Simulation summary

NaBiHf2O6 in P4/mmm by SevenNet-0+D3(BJ) (machine-learned potential) => E_f -2.69 eV/atom
H4CaMgO4 in C2/m by LDA+U => lowest zone-center optical phonon frequency (negative if imaginary) -424.3 cm⁻¹
PZO (PbZrO3) in Amm2 by MACE-MPA-0 (machine-learned potential) => E_f -2.59 eV/atom
bismuth(III) sulfide (Bi2S3), free-standing 2D crystal by HSE06@PBE => ionization potential 6.87 eV
ordered Hf0.4Ti0.6O2 in R-3m by RPBE => computed smallest direct gap 1.575 eV
bismuth ferrite (BiFeO3) in R3m by DFT (LDA) (remark: doubtful: it includes the strain energy of another functional's geometry) => E_f -1.53 eV/atom
stishovite (silica) by TPSS => computed band gap 5.50 eV; vs observed: optical gap 8.75 eV (single crystal, 290 K, optical absorption threshold)
Zr3Ta3Mo2Si4 in Amm2, strained +2.4% in shear between [100] and [001] by DFT-r2SCAN => density of states within about 0.4 eV of the Fermi energy 0.602 states/eV per atom, strain energy per atom 4.302 meV atom⁻¹, stress in shear 3.440 GPa
ordered Hf0.5Ti0.5O in R-3m by DFT-r2SCAN (remark: doubtful: it includes the strain energy of another functional's geometry) => E_f -2.40 eV/atom
titanium monosilicide (TiSi) in Cmmm, [001] axis strained uniaxially by -3% by DFT-PBEsol => density of states within about 0.2 eV of the Fermi energy 0.558 states/eV per atom, strain energy per atom 8.427 meV atom⁻¹, longitudinal stress in uniaxial tension (+) or compression (−) -6.184 GPa
LuIn3 in Pm-3m by PBE+D4 (remark: doubtful) => density of states within about 0.2 eV of the Fermi energy 0.411 states/eV per atom
zirconium diselenide (ZrSe2), free-standing 2D crystal by HSEsol => electron affinity 5.05 eV